First-principles data

1. TaRuCoMg (F-43m), on the lattice of TaRuCoZn: HSE06 computed band gap 0.00 eV
2. YCuOSe (P4/nmm), pressurized to 5 GPa: PET-OMat-S (machine-learned potential) cell volume per atom 15.7 Å3/atom
3. anatase-type zirconium oxide (I41/amd), pressurized to 12 GPa: HSE06 computed lowest direct bandgap 5.923 eV [expt.: ZrO2 (monoclinic, P21/c) at ambient pressure: smallest direct gap = 5.3 eV (electron energy loss spectroscopy)]
4. Al3InO4Cl4 (Fmm2): HSE06+D3(BJ) m_e* 0.45 mₑ
5. Nb4Rh4Sn3Sb (P-43m): LDA formation energy -0.44 eV/atom
6. Zr2W2C3 (R-3m): PBEsol min. optical phonon freq. at Γ (imag. as negative) 80.33 cm⁻¹, basal-plane ρ_e-ph at 300 K 46.36 μΩ·cm, ρ_c (phonon-limited, 300 K) 64.45 μΩ·cm, electron-phonon coupling parameter 0.666, mean free path of electrons at 300 K 4.254 nm
7. h-BN (P63/mmc), +4.5% shear strain between [11-20] and [1-100]: HSE06 computed band gap 5.33 eV [expt.: unstrained BN (hexagonal, P63/mmc): band gap = 6.4 eV (approximate)]
8. beta-germanium(IV) nitride (P63/m), under biaxial strain of -3% in the (10-10) plane: GW (G0W0@r2SCAN) computed lowest direct bandgap 4.282 eV
9. SrAgSi3 (I4mm), +1.2% biaxial strain in the (110) plane: PBEsol cell volume per atom 19.5 Å3/atom
10. infinite-layer SrCuO2 (P4/mmm), +1.2% uniaxial strain along [110]: HSE06 computed band gap 0.00 eV [expt.: unstrained SrCuO2 (phase not stated): optical gap = 1.8 eV]
11. Ti4N (Pm-3m), lattice fixed to that of Zr4N: r2SCAN average nearest-neighbor distance 2.471 Å, average distance from the Ti site to its first coordination shell 2.912 Å
12. CsKAuSb (P21/m), pressurized to 2 GPa: r2SCAN cell length a 6.188 Å, cell parameter along the b axis 6.513 Å, length of lattice vector c 7.263 Å, density 5.887 g cm⁻³, average nearest-neighbor distance 3.109 Å, mean distance between the antimony site and the 2 closest atoms 2.646 Å
13. MoPt2-type WPt2, pressurized to 8 GPa: AM05 cell volume per atom 14.5 Å3/atom
14. layered hexagonal MgMoN2, +2.25% [0001]/[11-20] shear strain: vdW-DF E_strain 2.528 meV per atom, τ 3.549 GPa
15. BeGaAlSe4 (I-4): BEEF-vdW cell volume per atom 23.2 Å3/atom
16. KZn2AlO4 (I-42m): PBEsol (remark: without LO-TO splitting) ω_max(Γ) 713 cm⁻¹